| crystal | space group | system | method | remark | electron-phonon coupling strength λ | electron mean free path at 300 K [nm] | measured |
|---|---|---|---|---|---|---|---|
| Al (aluminum) | - | 9 GPa | DFT (r2SCAN) | - | 0.279 | 39.79 | Al (Fm-3m) at ambient pressure: electron–phonon coupling constant 0.38 (by McMillan's formula) |
| TiN (titanium mononitride) | - | 3 GPa | DFT (PBEsol) | - | 0.657 | 4.535 | - |
| L10 titanium aluminide | - | under uniaxial strain of -2.4% in the [110] direction | DFT (PBEsol) | - | 0.457 | 4.995 | - |
| inverse perovskite InLa3N | - | - | DFT (PBEsol) | - | 0.367 | 6.166 | - |
| VB (vanadium monoboride) | Cmcm | with the lattice vectors of NiB | DFT (PBEsol) | - | 0.167 | 19.49 | - |
| In3La | Pm-3m | under uniaxial strain of +4.5% in the [110] direction | DFT (r2SCAN) | - | 0.523 | 7.617 | unstrained In3La (Pm-3m): electron–phonon coupling constant 0.44 (by McMillan's formula, from Tc and heat capacity) |
| fcc calcium | Fm-3m | - | DFT (PBEsol) | doubtful | 0.131 | 16.63 | - |
| B2 YMg | - | - | DFT (r2SCAN) | - | 0.387 | 4.069 | - |
| CsCl-type AgMg | - | 5 GPa | DFT (r2SCAN) | - | 0.199 | 30.19 | - |
| B19 MoIr | Pmma | - | DFT (PBEsol) | - | 0.467 | 7.815 | - |
| fluorite-type lutetium dihydride | - | 4 GPa | DFT (PBEsol) | - | 0.263 | 12.30 | - |
| Nb (niobium metal) | - | 20 GPa | DFT (PBEsol) | doubtful | 1.260 | 3.437 | Nb (bcc, Im-3m) at ambient pressure: electron–phonon coupling constant 1.04 (tunnelling, proximity electron tunneling spectroscopy) |
| Pt (platinum) | - | uniaxial [110] strain of -2.4%, laterally clamped | DFT (PBEsol) | - | 0.509 | 6.617 | unstrained Pt (Fm-3m): electron–phonon coupling constant 0.6 (empirical, from tunnelling, Tc and specific heat) |
| fluorite-type scandium dihydride | - | - | DFT (r2SCAN) | - | 0.319 | 8.601 | - |
| hexagonal close-packed zinc | - | under uniaxial strain of +1.2% in the [11-20] direction | DFT (r2SCAN) | - | 0.405 | 17.42 | unstrained Zn (P63/mmc): electron–phonon coupling constant 0.38 (by McMillan's formula, from measured Tc with mu* = 0.13) |
| Ti | P6/mmm | -1% uniaxial strain along [1-100] | DFT (PBEsol) | - | 0.481 | 3.196 | unstrained Ti (P63/mmc): electron–phonon coupling constant 0.38 (empirical, from tunnelling, Tc and specific heat) |